## La5Ag5Zn2 [C2/m]
r2SCAN meta-GGA results
width of hyperbolic range: 0.00 eV
mean interband ε2 from 800 to 2500 nm: 47

## monoclinic ordered Sn0.75Ge0.25S [No. 6]
HSE06 hybrid DFT results
calculated least direct gap: 1.64 eV
calculated band gap with spin-orbit coupling: 1.09 eV
calculated least direct gap with spin-orbit coupling: 1.62 eV
experimental value: Sn0.75Ge0.25S (Pnma): smallest direct gap 1.31 eV (nanostructure, diffuse reflectance), band gap 1.27 eV (nanostructure, diffuse reflectance)

## orthorhombic La6Y5Mg [No. 71]
r2SCAN meta-GGA results
remark: metallic, and in good metals electrons carry most of the heat
bulk over shear modulus: 1.72
longitudinal sound speed: 3.27 km/s
transverse sound speed: 1.87 km/s
mean sound speed: 2.08 km/s
Debye temperature: 189 K
minimum lattice thermal conductivity: 0.36 W/(m K)

## monoclinic Rb2NaUCl8 [No. 10]
HSE06 hybrid DFT results
calculated band gap: 2.29 eV

## tetragonal LaAg2GeSi [No. 107]
r2SCAN meta-GGA results
resistivity times mean free path along worst axis: 22.0 ×10⁻¹⁶ Ω m²

## triclinic C24H20Cl2CuN4O4 [No. 2]
r2SCAN+rVV10 results
electrons per atom (filled shells, N 2p): 2.9
band centre from the valence band top (filled shells, N 2p): -6.17 eV
electrons per atom (filled shells, H 1s): 0.6
band centre from the valence band top (filled shells, H 1s): -6.39 eV
electrons per atom (filled shells, Cu 3d): 9.3
band centre from the valence band top (filled shells, Cu 3d): -2.26 eV

## monoclinic CrV2S6 [No. 13]
r2SCAN+rVV10 results
volume: 18.2 Å³ per atom

## monoclinic La2Pd3Al9 [No. 15]
r2SCAN meta-GGA results
electrons per atom (filled shells, Al 3p): 2.0
band centre from the Fermi level (filled shells, Al 3p): -3.91 eV